{"formula": "thiospinel CuTi2S4", "xc": "LDA", "magnetization M [μ_B/atom]": 0.0}
{"formula": "K4MnO3I2", "sg": "C2/m, #12", "xc": "r2SCAN+rVV10", "largest site-resolved magnetic moment [Bohr magnetons]": 2.40, "saturation magnetic polarisation Js [T]": 0.00, "energy by which FM order is favored over the best competing order [meV per magnetic atom]": -159}
{"formula": "SrO", "sg": "Cm, #8", "xc": "r2SCAN", "atomic volume [Å³/atom]": 19, "lab value": "SrO (Fm-3m): volume = 14.99 Å³/atom (diffraction)"}
{"formula": "Ce2Co5B2", "sg": "R-3m, #166", "xc": "PBE", "shear modulus G [GPa]": 79.8, "tensile modulus [GPa]": 207}